First-principles data

At the r²SCAN level, Al2NiO4 in I-42d shows a net magnetization of 0.0 μB/atom.
According to r²SCAN, Cu2HfO5 in C2/m has a formation energy per atom of -1.6 eV/atom.
According to r²SCAN, Lu2Zn2O5 in Pca21 has a formation energy per atom of -2.8 eV/atom.
According to r²SCAN, GaIn2Mg in R-3m has a theoretical density of 5.30 g/cm³, an E_hull (compound itself excluded from the hull) of 60 meV per atom, an atomization energy per atom of 2.39 eV/atom and a density of states at the Fermi level of 0.31 per eV per atom.
According to r²SCAN, Mn4ThYGe4 in P4/mmm has a K_0 of 92 GPa.
At the r²SCAN+rVV10 level, GaGeF7 in C2221 shows a theoretical density of 4.68 g/cm³, an E_hull (compound itself excluded from the hull) of 25 meV per atom and an atomization energy per atom of 4.19 eV/atom.
According to r²SCAN+rVV10, Ni3Ti2As4 in P-6m2 has a net magnetization of 0.0 μB/atom.
At the HSE06 fit to orders, Monte Carlo level, MoFeLaSrO6 in P21/m (couplings: orders-hse06, transition: Néel, kelvin: 300) (remark: classical, and 637 K with the quantum factor) shows a Néel temperature from HSE06 energy mapping of 370 K.
According to r²SCAN, Y2Mg2RhIr4Zn3 in Pm has a V/N of 17 Å3/atom.
According to r²SCAN, Be3ZnO4 in I-42m has a V/N of 8 Å3/atom.
According to r²SCAN+rVV10, VSbF8 in Imm2 has a theoretical density of 4.83 g/cm³, an E_hull (compound itself excluded from the hull) of 130 meV per atom and an atomization energy per atom of 4.17 eV/atom.
At the r²SCAN level, the (0001) facet of Ga2Ir3Mn in P-3m1 shows a work function φ of 4.7 eV.
At the an optimally tuned hybrid with spin-orbit coupling level, LiK2Sb3O9 in Pnn2 shows a calculated VBM–CBM gap of 5.1 eV.
At the r²SCAN level, the (10-3) facet of BiSnHg2Cs3 in P21/m shows a γ_surf of 0.1 J/m2.
According to r²SCAN+U, CrO(OH) in Pmn21 has a shear modulus of elasticity of 115 GPa and an E of 286 GPa.
At the r²SCAN level, NbGe2 in Cmcm shows a net magnetization of 0.0 μB/atom.
At the r²SCAN level, Ga2SrGeN4 in P6122 shows a V/N of 13 Å3/atom.
According to r²SCAN+U, Ba2LaWO6 in P21/c has a V/N of 16 Å3/atom.
At the r²SCAN level, the (103) surface of CrSi2 in I4/mmm (no spin) shows a γ_surf of 2.5 J/m2.
According to r²SCAN, the (120) facet of CoFe2WP2 in Pmn21 has a γ_surf of 1.8 J/m2.
According to r²SCAN+U+rVV10, VAuCl6 in Cmcm has a largest site-resolved magnetic moment of 1.69 Bohr magnetons, a saturation magnetization of 0.00 T and an absolute DOS spin polarization at E_F of 0.00 %.
At the r²SCAN level, Zr2MgCaN4 in R-3m shows a net magnetization of 0.0 μB/atom.
At the the RPA on formation and cohesion (on r²SCAN's orbitals) level, AlSi4C4N in P3m1 shows a ΔE_f^RPA of -0.58 eV/atom and a cohesive energy E_coh from ACFDT-RPA of 6.00 eV/atom.
According to r²SCAN, TaTlO3 in P4mm has a theoretical density of 8.95 g/cm³ and an atomization energy per atom of 6.12 eV/atom.
According to r²SCAN, Ba3Sc2P4 in C2/c has a net magnetization of 0.0 μB/atom.
At the r²SCAN+rVV10 level, HfRu2Se6 in Pmn21 shows a V/N of 20 Å3/atom.
According to r²SCAN, Rb2GeIr3O12 in R-3m has a K_0 of 129 GPa.
At the HSE level, Li13Mn4P7O12 in I-42m shows a formation energy per atom of -1.9 eV/atom.
According to DD-r²SCANH with spin-orbit coupling, SbAsTe2Se in C2/m has a calculated VBM–CBM gap of 0.6 eV.
At the r²SCAN+U level, BeMnO3 in R-3 shows a net magnetization of 0.0 μB/atom.
As measured, WC (P-6m2) has a volume of 10.38 Å³/atom (300 K, diffraction). According to r²SCAN, WC in I41md has a V/N of 10 Å3/atom.
According to r²SCAN, TiGa2O2 in Cm has a formation energy per atom of -1.9 eV/atom.